DFT results

* LaMg (No. 74): r²SCAN calculated E_gap 0.00 eV; vs observed: LaMg (Pm-3m): band gap 0 eV (a metal, no gap)
* ZnCd₂Al₃Bi₃Se₃ (No. 8): r2SCAN+D3(BJ)-ATM formation energy from the elements -0.38 eV/atom
* TlIn₄Cl₂Br₃ (No. 12): r2SCAN+rVV10 cell volume per atom 33.7 Å^3/atom
* ordered In₀.₇₅Al₀.₂₅P₀.₇₅As₀.₂₅ (No. 25): PBEsol+D3 calculated E_gap 0.72 eV
* ordered Mg₀.₂₅Hg₀.₇₅Se (No. 215), at the lattice parameters of MgHg₃S₄: r²SCAN mean nearest-neighbor separation 2.496 Å, average distance from the Se site to its 4 nearest neighbors 2.540 Å
* Sn₅Pb₃O₁₂ (No. 1): GGA-PBEsol bulk elastic modulus 84 GPa
* rock salt TiC (No. 225), +1.5% uniaxial strain parallel to [110]: MEAM (force field) (remark: without LO-TO splitting) highest phonon wavenumber at q = 0 (without LO–TO splitting) 707 cm^-1
* LaAgPt₂Zn₂ (No. 66): PET-OMAD-S (machine-learned potential) formation energy from the elements -0.61 eV/atom
* ordered SrMgAuSi₁.₅Ge₀.₅ (No. 5): GGA-PBEsol electronic density of states near the Fermi level (within about 0.2 eV) 0.252 states/eV per atom
* ordered Ti₀.₅Zr₀.₅GeAs (No. 99): r²SCAN electronic density of states near the Fermi level (within about 0.2 eV) 0.349 states/eV per atom, G_Hill 78.56 GPa, Hill-averaged Young's modulus 193.0 GPa, c11 236.6 GPa, c12 64.67 GPa, c13 57.11 GPa
* ordered Mg₀.₂₅Zn₀.₇₅S (No. 215), -4.5% (001) biaxial strain, out-of-plane dimension fixed: HSE calculated direct gap E_g,dir 3.968 eV; vs observed: Mg0.25Zn0.75S (alloy, P63mc): band gap 3.95 eV (film, 300 K, optical transmission)
* AuGeTe₄ (No. 12), -1.2% (010) biaxial strain: HSE cell volume per atom 26.6 Å^3/atom